Computed values

[DFT (r2SCAN)] AlSb: G_H = 32.33 GPa, VRH-averaged elastic modulus E = 81.30 GPa, single-crystal elastic constant C11 = 86.01 GPa, single-crystal elastic constant C12 = 40.73 GPa, single-crystal elastic constant C44 = 41.05 GPa [expt.: shear modulus 33 GPa (polycrystal, 298 K), Young's modulus 83 GPa (polycrystal, 298 K), C11 89.39 GPa (sphalerite, 300 K, ultrasonic wave propagation), C12 43.4 GPa (cubic), C44 41.55 GPa (sphalerite, 300 K, ultrasonic wave propagation)]
[LAK] In4P3N (P-43m): formation energy per atom = -0.29 eV/atom
[PET-OMat-S+D3(BJ) (machine-learned potential)] HfTi3N4Cl4 (Cmm2): volume per atom = 17.1 Å³/atom
[DFT (PBE)] AlYO3 (#156): volume per atom = 12.6 Å³/atom [expt.: AlYO3 (P63/mmc): volume 12.34 Å³/atom (diffraction)]
[PET-OMat-S (machine-learned potential)] Pt2Co3Si10 (#166): lowest zone-centre optic mode frequency (negative when imaginary) = 27.31 cm-1
[DFT (PBE)] Cs2LiVP2 (#72): net magnetization = 0.17 μB per atom
[r2SCAN+D3(BJ)] SrGa2In2 (#44), ε_biax = -2.4% in the (010) plane, all other strains zero: density of states N(E) averaged over approximately E_F ± 0.2 eV = 0.263 states/eV per atom
[r2SCAN+rVV10] CoNi3Ge2Si2 (#6), [001] axis strained uniaxially by +1.5%: density of states N(E) averaged over approximately E_F ± 0.2 eV = 0.285 states/eV per atom
[SevenNet-l3i5 (machine-learned potential)] Mo2ZrSi2 (#139): G_H = 52.48 GPa, VRH-averaged elastic modulus E = 143.3 GPa, single-crystal elastic constant C11 = 197.3 GPa, single-crystal elastic constant C12 = 166.0 GPa, single-crystal elastic constant C13 = 132.8 GPa, single-crystal elastic constant C33 = 385.0 GPa
[DFT-LDA] W2S3Se (P3m1) (remark: doubtful: it includes the strain energy of another functional's geometry): formation energy per atom = -0.67 eV/atom
[MACE-MPA-0 (machine-learned potential)] HfWTi2O8 (#8): volume per atom = 13.6 Å³/atom
[DFT (PBE)] SrAl2ZrO6 (#44), ε_biax = +1.6% in the (001) plane, all other strains zero: computed band gap E_g = 3.51 eV